Simulation summary

CrVO2Cl2, 2D sheet by DFT-PBEsol => total magnetic moment per atom 0.83 μ_B/atom
Fe2Si [I4/mmm], (001) surface, 13.2 Å film by DFT-r2SCAN => total magnetic moment per atom 1.31 μ_B/atom
Co2FeVN [Pmmm, orthorhombic] by revPBE => total magnetic moment per atom 0.61 μ_B/atom
MnGe [P213], (001) surface, 7.0 Å film by DFT (LDA) => total magnetic moment per atom 0.95 μ_B/atom
ilmenite cobalt titanate by r²SCAN+rVV10 => total magnetic moment per atom 0.60 μ_B/atom
VTi3O8 [Cm, monoclinic] by mBJ => total magnetic moment per atom 0.08 μ_B/atom
HgMnCs2F6 [Fm-3m, cubic] by DFT-r2SCAN => total magnetic moment per atom 0.30 μ_B/atom
AgP2VSe6 [C2, monoclinic] by PBE+D3(BJ) => total magnetic moment per atom 0.20 μ_B/atom; vs expt.: saturation moment per atom 0.15 μB (isothermal magnetization)
Mn2P2SeS5, 2D sheet by DFT-PBEsol (remark: not the ground state; doubtful) => total magnetic moment per atom 0.97 μ_B/atom
AlCu2Co2 (001) [I4/mmm, tetragonal], d_slab = 14.6 Å by DFT-PBEsol => total magnetic moment per atom 0.30 μ_B/atom
Co3SrBa2O6 [C2, monoclinic] by DFT-PBE => total magnetic moment per atom 0.75 μ_B/atom
NiAs-type CrTe [P63/mmc], (11-20) surface, 4.0 Å film by DFT-HSE06 => total magnetic moment per atom 2.00 μ_B/atom
NbVS4, 2D sheet by DFT-PBEsol => total magnetic moment per atom 0.15 μ_B/atom
Ni (nickel), (111)-oriented film, approx. thickness 12 Å, Fe instead of the outermost Ni by DFT-PBEsol => total magnetic moment per atom 1.29 μ_B/atom
CaMnZn2 [P4/nmm], (100) surface, 8.1 Å film by DFT (LDA) => total magnetic moment per atom 0.00 μ_B/atom
C38-type manganese aluminum germanide (100), d_slab = 3.8 Å by DFT (LDA) => total magnetic moment per atom 0.92 μ_B/atom